crystal; symmetry; system; theory; remark; result; experiment
NiMo2Si2; C2/m; +1% uniaxial strain along [001]; PBEsol; -; mean atomic volume 13.2 Å³ per atom; -
cubic rubidium trifluorocadmate; Pm-3m; -; PBEsol+D3(BJ); -; mean atomic volume 16.7 Å³ per atom; -
calcium metavanadate (CaV2O6); C2/m; -1.5% uniaxial strain along [010]; MS0; doubtful; hole effective mass (harmonic mean over directions) 3.983 m_0; -
CoPtNi2Ag4; I4mm; -; HSE06; "doubtful; without LO-TO splitting"; top zone-centre optical mode 193 cm⁻¹; -
Ba3SrRh2O9; P-3m1; -; PBEsol+DMFT; -; "max. long-lived d moment (PM state) 1.167 μB; maximum instantaneous local moment of a d shell 1.788 μB"; -
LaInSe3; R3m; -; vdW-DF; -; calculated electronic band gap 0.44 eV; -
Ag9Au; Pmmm; -; EAM (force field); -; "G_VRH 31.25 GPa; Young's modulus (Voigt–Reuss–Hill average) 85.41 GPa; Poisson's ratio (Voigt–Reuss–Hill average) 0.366; speed of sound (longitudinal, polycrystalline) 3.606 km s⁻¹; transverse acoustic velocity vT in polycrystalline form 1.656 km s⁻¹; Debye characteristic temperature from elastic data 216.0 K"; -
CaSc2Zn6; P6/mmm; -; MACE-MPA-0 (machine-learned potential); -; "second-order elastic constant C44 33.37 GPa; Poisson's ratio (Voigt–Reuss–Hill average) 0.241; speed of sound (longitudinal, polycrystalline) 4.564 km s⁻¹; transverse acoustic velocity vT in polycrystalline form 2.665 km s⁻¹; Debye characteristic temperature from elastic data 331.4 K"; -
ordered CsSrP0.5As0.5; P4mm; -; PET-OMAD-S (machine-learned potential); -; lowest optical-branch frequency at the BZ center (negative for an imaginary mode) 30.01 cm⁻¹; -
CdZn2O3; P3m1; +1.5% biaxial strain in the (10-10) plane; PBEsol; -; "E_strain 2.598 meV per atom; mean biaxial stress (tension positive) 2.409 GPa"; -
C22H14N2O2S; C2/c; +1.6% biaxial strain in the (100) plane, other dimensions held; r2SCAN+D3(BJ); -; "E_strain 0.358 meV per atom; mean biaxial stress (tension positive) 0.346 GPa"; -
Pd4Ag2AlZn; P4/mmm; -; optB86b-vdW; -; mean atomic volume 15.0 Å³ per atom; -
La3Pt2N3P2; I4/mmm; -; HISS; -; electronic DOS in a window of about ±0.2 eV centered on the Fermi energy 0.189 states/eV per atom; -
trichloromethane (CHCl3); P6_3; at 3 GPa; optPBE-vdW; -; mean atomic volume 17.5 Å³ per atom; -
austenite (elemental iron); -; -; MACE-MPA-0 (machine-learned potential); -; mean atomic volume 10.3 Å³ per atom; volume 11.89 Å³/atom (diffraction)
copper monoxide (CuO); P4_2/mmc; -; PBEsol; -; "electronic DOS in a window of about ±0.2 eV centered on the Fermi energy 0.548 states/eV per atom; average electron speed at the Fermi level 3.049 10⁵ m/s"; -